Simulation summary

Within r²SCAN, interstitial C in Cu7Ge in Fm-3m is found to have a volume that one added C atom takes up of 9.7 Å³ and a change of the cell's net moment with one C atom added of 0.00 μB.
monoclinic Cu2Ga2Te3Se in C2 was studied in HSE, where its calculated least direct gap equals 1.32 eV.
The (110) surface of KPtSb2 in Cmcm was studied in r²SCAN+rVV10, where its work function equals 3.02 eV.
Within r²SCAN+rVV10, tetragonal Tb5SnTe4 in I4/m is found to have a formation energy of -1.51 eV/atom.
orthorhombic HfNb2C2 in Immm was studied in r²SCAN, for its lowest face, where its surface energy equals 2.18 J/m² and its work function equals 3.75 eV.
Within r²SCAN+rVV10, the (101) surface of KRhCd3 in Imma is found to have a surface energy of 0.69 J/m2.
rhombohedral LiScSe2 in R-3m was studied in HSE06 with spin-orbit coupling, where its excess of the least direct gap over the band gap by HSE06 with spin-orbit coupling equals 0.99 eV and its narrowing of HSE06's band gap by spin-orbit coupling equals 0.16 eV.
Within r²SCAN+rVV10, the (30-1) facet of monoclinic MgHg2Cd2Se5 in C2 is found to have a surface energy of 0.43 J/m2.
orthorhombic Sr3PdSb2 in Pnma was studied in r²SCANh, where its calculated band gap equals 0.76 eV.
Within r²SCAN, Sc3Se4 in I4/mmm is found to have a magnetic moment of 0.00 μB/atom.
In the lab, BaZnAsF (P4/nmm) shows a bulk modulus of 56 GPa (powder, synchrotron XRD in a diamond anvil cell to 17.5 GPa). Within HSE, tetragonal BaZnAsF in P4/nmm is found to have a bulk modulus in HSE06 of 52 GPa, a shear modulus in HSE06 of 31 GPa and a Young's modulus in HSE06 of 78 GPa.
rankinite (tricalcium disilicate) was studied in r²SCAN, where its depth of the self-trapped electron's level equals 2.19 eV and its electron self-trapping energy equals 0.07 eV.
walstromite (BaCa2Si3O9) was studied in r²SCAN, where its bulk modulus equals 86 GPa.
Within r²SCAN, tetragonal Ni13Zn3 in I4/mmm is found to have a bulk modulus of 197 GPa.
Within r²SCAN, the (010) surface of Hf3Co2Si3 in Cmcm is found to have a work function of 3.80 eV.
Within HSE, monoclinic Mg2MnNb2O8 in C2/c is found to have a formation energy of -2.70 eV/atom.
NbSeS in Pnma was studied in r²SCAN+rVV10, where its density equals 5.34 g/cm³, its energy above competing phases equals 12 meV/atom, its cohesive energy equals 5.30 eV/atom and its states at Fermi level equals 0.40 per eV per atom.
rhombohedral CaMgTi2O6 in R3 (pair: Ca Mg) was studied in PET-MAD, in a cluster expansion on structures that the potential relaxed and DFT didn't, where its disordering temperature by a learned potential's cluster expansion equals 1190 K, its temperature of full disorder by a learned potential's cluster expansion equals 1260 K, its share of antisites at 1000 K by a learned potential's cluster expansion equals 8.3 % and its ordering energy by a learned potential's cluster expansion equals 13 meV per atom.
As measured, NbC (Fm-3m) has a shear modulus of 167 GPa (average shear modulus) and a Young's modulus of 580 GPa. Within r²SCAN+rVV10, rock salt niobium carbide is found to have a shear modulus of 218 GPa and a Young's modulus of 532 GPa.
Within r²SCAN, against HSE06's band edges, Ti on Zr's site in Zr3O3N2 in Cmcm is found to have a defect's donor level, below the conduction-band bottom of 3.25 eV, a defect's acceptor level, above the valence-band top of 3.51 eV and a defect's deepest level, from the nearer band edge of 0.83 eV.
Within r²SCAN, TiSe2 in Fd-3m is found to have a formation energy of -1.28 eV/atom.
The (001) facet of orthorhombic NiIrGe2 in Pmn21 (without spin polarization) was studied in r²SCAN, where its surface energy equals 1.71 J/m2.
Within G₀W₀@r²SCAN, tetragonal BaC4O4 (barium squarate) in I4/mcm is found to have a calculated band gap by G0W0 of 5.56 eV.
Within HSE, monoclinic Ba5Ru2O9(O2) in C2/c is found to have a calculated least direct gap of 2.71 eV and a calculated band gap with spin-orbit coupling of 2.70 eV.